Simulation summary

Formula & Symmetry & System & Functional & Remark & Volume [Å3/atom] & measured \\
\hline
ordered Ge$_{0.25}$Si$_{0.75}$ & R-3m, No. 166 & - & BLYP & - & 22.5 & - \\
tetragonal O$_3$W & P4/nmm, No. 129 & -4.5% biaxial strain in the (110) plane & PBEsol & - & 12.8 & unstrained O3W (P4/nmm): volume = 13.83 Å³/atom (diffraction) \\
AuCo$_4$In$_3$ & P-6m2, No. 187 & - & PET-OMat-S (machine-learned potential) & - & 17.7 & - \\
AgAuSn & I4/mmm & +3% uniaxial strain along [110] & PBEsol & - & 19.9 & - \\
WRu2Al & Fm-3m & - & BLYP & - & 14.9 & - \\
Co$_2$PdSi$_3$ & P4mm, No. 99 & - & LDA & - & 11.8 & - \\
GeO$_3$Zr & Amm2, No. 38 & - & SevenNet-0 (machine-learned potential) & - & 14.6 & - \\
MoSSe & P-6m2, No. 187 & P-6m2 order with 30% unlike pairs & GFN1-xTB (tight binding) & doubtful: it relaxed to a cell whose proportions differ from the given one's by over 8% & 19.0 & - \\
Sn2HgSeTe2 & P-3m1 & -1.5% biaxial strain in the (0001) plane & PBE & - & 29.5 & - \\
ScGe2SbTe5 & P3m1 & -2% biaxial strain in the (0001) plane & rev-vdW-DF2 & - & 28.4 & - \\
AsTe & Fm-3m, No. 225 & +1.6% uniaxial strain along [111] & PBEsol & - & 25.0 & - \\
Ge$_4$PbSi$_2$Sn & Fmm2, No. 42 & -4.5% biaxial strain in the (001) plane & LDA & - & 22.9 & - \\
N$_4$PbSi$_2$ & Cc, No. 9 & - & PBE & - & 12.2 & - \\
AsIn$_2$N & R3m, No. 160 & - & PET-OMAD-S (machine-learned potential) & - & 21.3 & - \\
ordered In$_{0.5}$Ga$_{0.5}$As & Cm, No. 8 & - & LDA & - & 24.8 & - \\
Ge3Si & P63mc & -2.4% biaxial strain in the (0001) plane & Tersoff (force field) & - & 21.1 & - \\
LuScSi2O7 & C2 & -1.6% biaxial strain in the (010) plane & PBEsol & - & 11.7 & - \\
NaCl-type CaSe & - & +0.75% uniaxial strain along [110] & SCAN & - & 26.1 & - \\
Se$_2$Zr & P-3m1, No. 164 & - & PBE+D3(BJ) & - & 24.3 & - \\
L12 Al$_3$Sc & Pm-3m, No. 221 & - & PBE & - & 17.3 & - \\
O$_5$TiW & I4mm, No. 107 & - & PBEsol & - & 17.4 & - \\
Ag$_3$Cu$_5$O$_4$ & Cm, No. 8 & +0.8% uniaxial strain along [001] & PET-MAD-S 1.6+D3(BJ) (machine-learned potential) & - & 14.1 & - \\
cadmium thiogallate (CdGa$_2$S$_4$) & - & - & MACE-MPA-0 (machine-learned potential) & - & 23.6 & volume = 22.37 Å³/atom (diffraction) \\
VTaGe4 & Pmc21 & - & r2SCAN & - & 16.0 & - \\
AsBi$_3$Ga$_4$ & Amm2, No. 38 & - & PBE & - & 31.0 & - \\
MoTe$_8$Ti$_2$W & P-6m2, No. 187 & +0.8% uniaxial strain along [1-100] & rev-vdW-DF2 & - & 26.4 & - \\
AgAl3 & C2/m & - & EAM (force field) & - & 16.7 & - \\
W3GeSi5 & Fmm2 & -2% uniaxial strain along [001] & MACE-MPA-0 (machine-learned potential) & - & 13.6 & - \\
CuGaO$_2$ & R3m, No. 160 & +1.5% biaxial strain in the (0001) plane & MACE-MPA-0 (machine-learned potential) & - & 12.7 & unstrained CuGaO2 (R-3m): volume = 11.32 Å³/atom (diffraction) \\
ordered MoS$_{1.5}$Se$_{0.5}$ & Pmn2$_1$, No. 31 & +1.5% biaxial strain in the (010) plane & PET-MAD-S 1.6+D3(BJ) (machine-learned potential) & - & 19.0 & - \\
Ge$_3$Si$_5$Sn$_4$ & Cm, No. 8 & - & PBEsol & - & 26.6 & - \\
BiMn$_4$O$_{14}$Y$_3$ & R-3m, No. 166 & - & PBE+U & - & 11.7 & - \\